First-principles data

At the PET-OMat-S (machine-learned potential) level, PbCdSe2 in Pmc21 shows a ΔHf of -0.51 eV/atom.
At the PET-OMat-S (machine-learned potential) level, Sr2CaIn3Bi6 in C2/m (+3% shear, axes [001] and [010]) (remark: without LO-TO splitting) shows a top zone-centre optical mode of 150 cm-1.
At the r²SCAN level, HfTaCd in P4/nmm (at the lattice parameters of HfTaAg) shows a density of states within about 0.2 eV of the Fermi energy of 0.633 states/eV per atom, an orientationally averaged unscreened plasma frequency of 4.177 eV, a Drude plasma frequency for light polarized in the basal plane of 4.731 eV, an intraband plasma energy for polarisation parallel to the c axis of 2.755 eV, an orientation-averaged ρλ product of 13.51 10⁻¹⁶ Ω m² and a basal-plane ρλ of 10.85 10⁻¹⁶ Ω m².
According to r²SCAN, BeZn4S5 in R3m has a lowest zone-center optical phonon frequency (negative if imaginary) of 52.71 cm-1, an average lattice thermal conductivity at 300 K of 17.84 W/(m·K), a κ_lat ⊥ c at 300 K of 19.27 W/(m·K) and a direction-averaged lattice contribution to the thermal conductivity at 300 K with every element isotopically pure of 19.16 W/(m·K).
According to TPSS, RhNiSi4 in R-3m has a volume of 14.1 Å³ per atom.
At the r²SCAN level, CsLi2F3 in I4/mmm shows a density of 4.199 g/cm³, a mean nearest-neighbour distance of 2.129 Å and an average distance from Li to its 5 nearest neighbors of 2.055 Å.
At the LDA+SOC level, FePdPt2 in P4/mmm (+1.5% strain along [110], no Poisson relaxation) shows a density of states within about 0.2 eV of the Fermi energy of 1.216 states/eV per atom, a maximum spin magnetic moment on a single atom of 3.089 Bohr magnetons and a maximum on-site orbital magnetic moment (absolute value) of 0.089 Bohr magnetons.
According to PBEsol, MoSi2-type Au2Al (+1% isotropic strain within the (001) plane) (remark: without LO-TO splitting) has a top zone-centre optical mode of 193 cm-1.
According to PBEsol, InGa3Al2N6 in Pmm2 has a harmonic mean of the directional hole effective masses of 0.870 m₀, a Hill-averaged shear modulus GH of 97.20 GPa, an E_Hill of 247.3 GPa, a Hill-averaged Poisson ratio of 0.272 and a Vickers hardness (empirical model) of 14.68 GPa.
At the HSE06 level, BeZn2CdSe4 in P-42m shows a computed energy gap of 2.46 eV.
According to PBEsol, orthorhombic lanthanum gallate (+1.5% isotropic strain within the (001) plane) (remark: without LO-TO splitting) has a top zone-centre optical mode of 658 cm-1.
At the LDA level, CdBe2S3 in I-4m2 shows an elastic modulus C33 of 145.5 GPa, an elastic modulus C44 of 49.83 GPa, a Hill-averaged Poisson ratio of 0.296, a speed of sound (longitudinal, polycrystalline) of 6.210 km s⁻¹, a polycrystalline transverse sound velocity of 3.340 km s⁻¹ and an elastic-constant Debye temperature TD of 433.9 K.
According to MACE-MPA-0 (machine-learned potential), Ni3CuSi2 in P6/mmm has a bulk modulus K of 149 GPa.
According to PBEsol, BaSnF6 (barium hexafluorostannate) in R-3m (ε_[11-20] = -1%, uniaxial) has a lowest zone-center optical phonon frequency (negative if imaginary) of -44.76 cm-1, a mean electronic dielectric constant ε∞ of 2.437 and a long-wavelength refractive index n∞ averaged over polarisation directions of 1.561.
According to HSE06, CrIn4 in Im-3m has a lowest zone-center optical phonon frequency (negative if imaginary) of 36.07 cm-1.
At the HSE06+D3 level, ZrSe2 (zirconium diselenide) in R-3m (-1.5% isotropic strain within the (0001) plane) shows a computed energy gap of 0.73 eV. In the lab, unstrained ZrSe2 (P-3m1) shows a band gap of 1.18 eV.
According to PET-MAD-S 1.6 (machine-learned potential), CdAl2SiN4 in I-42m (at 10 GPa) has a lowest zone-center optical phonon frequency (negative if imaginary) of 184.7 cm-1.
According to HISS, Rb3WO3F3 in R3 (+4.5% shear, axes [1-100] and [11-20]) has a computed energy gap of 6.92 eV.
According to PBEsol+D3(BJ), ordered Ba0.25Ca0.75S in Cmmm has a computed energy gap of 2.07 eV.
At the Vashishta (force field) level, SiC in P3m1 (+3% uniaxial strain along [11-20]) shows a total energy per atom referenced to zero strain of 8.944 meV per atom and a uniaxial stress (tension positive) of 9.116 GPa.
According to r²SCAN, Pt2InSn in P4/mmm has a basal-plane ρλ of 10.95 10⁻¹⁶ Ω m² and a bulk resistivity × MFP, c direction of 10.59 10⁻¹⁶ Ω m².
At the PET-OMat-S (machine-learned potential) level, LaAuZnP2 in P3m1 shows a lowest zone-center optical phonon frequency (negative if imaginary) of 57.85 cm-1.
According to LC-ωPBE, full-Heusler NbFe2Al in Fm-3m (-1% isotropic strain within the (110) plane) has a volume of 12.0 Å³ per atom.
At the HSE06 level, Pb4CdSnS6 in P-3m1 shows a computed energy gap of 0.76 eV.
According to HSE06, KNbO3 (potassium niobate) in P4mm has a computed Eg^dir of 3.912 eV.
At the PBEsol level, RbCu2VS4 in Ama2 (+2.25% shear strain between [100] and [010]) shows a lowest zone-center optical phonon frequency (negative if imaginary) of 47.22 cm-1.
At the PBEsol level, Hf2MgN in Cmcm (at the lattice parameters of Hf2ZnN) (remark: without LO-TO splitting) shows a top zone-centre optical mode of 602 cm-1.
According to r²SCAN, LiZrRhSn in F-43m has an average lattice thermal conductivity at 300 K of 14.37 W/(m·K) and a direction-averaged lattice contribution to the thermal conductivity at 300 K with every element isotopically pure of 15.76 W/(m·K).
According to PET-OMat-S (machine-learned potential), Na2TlPSe4 in I-42m (pressure: 6 GPa) has a volume of 24.1 Å³ per atom.
At the r2SCAN+D3(BJ) level, HfZrSnSe5Te in Cm shows a largest normal-mode wavenumber at the simulation cell's Brillouin-zone center of 243.3 cm-1 and a mixing energy relative to Hf2SnSe5Te and Zr2SnSe5Te in the Cm structure of -1.043 meV per atom.
At the r2SCAN+D3(BJ) level, Cs2CaMgSb2 in P-4m2 shows a computed energy gap of 1.57 eV.
At the rVV10 level, ZrMoS4 in Pmmn (remark: without LO-TO splitting) shows a top zone-centre optical mode of 369 cm-1.